BaCr2O5 (space group Pmmn) by DFT-r2SCAN -> volume 14.1 Å³ per atom
MgCu2O3 (space group Pmmn) by DFT-PBEsol -> volume 9.9 Å³ per atom; vs measured: volume 9.94 Å³/atom (diffraction)
In4NAs3 (space group Pmm2) by DFT-r2SCAN -> lattice constant a 4.115 Å, lattice constant b 8.327 Å, lattice constant c 5.758 Å, density 5.875 g/cm³, mean distance to the nearest neighbour 2.413 Å
PbLi2GeSe4 (space group I-42m) by DFT-HSE06 -> theoretical smallest direct gap 2.629 eV, hole mass (harmonic mean over directions) 0.552 m_e
Zn2OSe (space group P4/nmm) by SevenNet-l3i5 (machine-learned potential) -> formation energy -0.79 eV per atom
NbTe (space group P63/mmc) by DFT-PBEsol -> volume 20.9 Å³ per atom
C6H22Br4N2Sn (space group P-1) by r2SCAN+D3(BJ) -> electron effective mass 0.97 electron masses
CaPt2As (space group I-42d) by PET-OMat-S (machine-learned potential) -> formation energy -0.56 eV per atom
Al4AgPt2Ru (space group Pmmm) by DFT-PBEsol -> density 10.27 g/cm³, mean distance to the nearest neighbour 2.626 Å, lattice constant a 3.075 Å, lattice constant b 5.871 Å, lattice constant c 6.332 Å, mean distance from the Ru site to its 8 nearest neighbours 2.601 Å
Cu3K2RbAs2 (space group R-3m) by DFT-PBEsol (remark: doubtful) -> mean electronic relative permittivity 8.162, long-wavelength refractive index (mean over directions) 2.857
IrCuAl2 (space group Cmme) by optB88-vdW -> volume 13.8 Å³ per atom
ordered Ga0.8Al0.2P (space group R3m), +2.4% biaxial strain in the (0001) plane, other dimensions held by DFT-r2SCAN -> electron effective mass 0.20 electron masses
CO2 (space group Pbcn) by DFT-r2SCAN (remark: doubtful) -> hole mass (harmonic mean over directions) 3.703 m_e
NpGa2 (space group Fd-3m) by DFT-r2SCAN (remark: doubtful) -> lowest optical phonon at the zone centre (negative if imaginary) 84.97 cm⁻¹
Fe3WSi2 (space group P4/mmm), at 12 GPa by SCAN+rVV10 -> volume 10.5 Å³ per atom
ordered Si0.5Ge0.5 (space group Pmma) by r2SCAN0 (remark: doubtful: it includes the strain energy of another functional's geometry) -> energy relative to the P4322 order -0.034 meV/atom